Compound; Space group; Case; Method; Remark; Energy of formation [eV/atom]; measured
monoclinic copper indium oxide; C2, No. 5; -; DFT (PBEsol); -; -0.96; -
rhombohedral cadmium tin selenide (Cd4SnSe5); R-3m, No. 166; -; DFT (PBEsol); -; -0.47; -
monoclinic lithium chromium sulfide (LiCrS2); C2/m, No. 12; -; DFT (PBEsol); -; -1.04; -
tetragonal barium ruthenium tin oxide (BaRu2SnO6); P4/mmm, No. 123; -; hybrid DFT (HSE06); doubtful: it includes the strain energy of another functional's geometry; -1.35; -
orthorhombic MgCd2SSe2; Imm2, No. 44; -; LDA+SOC; doubtful: it includes the strain energy of another functional's geometry; -0.82; -
rhombohedral Ti3WC2N2; R-3m, No. 166; -; DFT (PBEsol); -; -1.23; -
tetragonal intermetallic Mg6SnAl; P4/mmm, No. 123; -; LAK; -; -0.01; -
Ti3Cr5; Im-3m; -; DFT (PBEsol); doubtful; 0.09; -
orthorhombic intermetallic Ni3Fe; Pmmm, No. 47; -; r2SCAN+rVV10; -; -0.07; -
HfTaSe4; P-3m1; -; vdW-DF3-opt2; -; -1.07; -
rhombohedral cadmium mercury telluride (Cd5Hg2Te7); R3m, No. 160; -; PET-MAD-S 1.6 (machine-learned potential); -; -0.48; -
tetragonal PrSeCl; P4/nmm, No. 129; -; DFT (PBEsol); -; -2.04; -
orthorhombic Cu2InBSe4; Ama2, No. 40; -; PET-OMat-S (machine-learned potential); -; -0.22; -
cubic intermetallic CdScRhPt; F-43m, No. 216; -; PET-MAD-S 1.6 (machine-learned potential); -; -0.83; -
orthorhombic ordered Hg0.25Zn0.75S; Amm2, No. 38; Ima2 order; DFT (r2SCAN); -; -0.76; -
hexagonal vanadium indium aluminum carbide (V4InAlC2); P-6m2, No. 187; -; DFT (PBEsol); -; -0.50; -
tetragonal carbon bisulfide; P4_2/mnm, No. 136; -; rVV10; -; 0.14; -
tetragonal CSi3; P-4m2, No. 115; -; MACE-MPA-0 (machine-learned potential); doubtful: it relaxed to a cell whose proportions differ from the given one's by over 8%; 0.16; -
SrMg2Ni; Cmcm; -; BEEF-vdW; -; -0.13; -
cubic intermetallic MoRhCoCu; F-43m, No. 216; -; r2SCAN-L; not the ground state; 0.09; -
monoclinic ordered PbS0.5Te0.5; C2/m, No. 12; -; RPA@r2SCAN; -; -0.56; -
rock-salt scandium monophosphide; Fm-3m, No. 225; -; PET-OMAD-S (machine-learned potential); -; -1.55; formation enthalpy = -343 kJ/mol (298 K, Knudsen effusion at 1767-2209 K)
HfWSi; P-62m; -; hybrid DFT (HSE06); doubtful: it includes the strain energy of another functional's geometry; -0.55; -
orthorhombic cesium gold germanide (Cs3AuGe4); Pmmn, No. 59; -; r2SCAN+D3(BJ); doubtful: it includes the strain energy of another functional's geometry; -0.33; -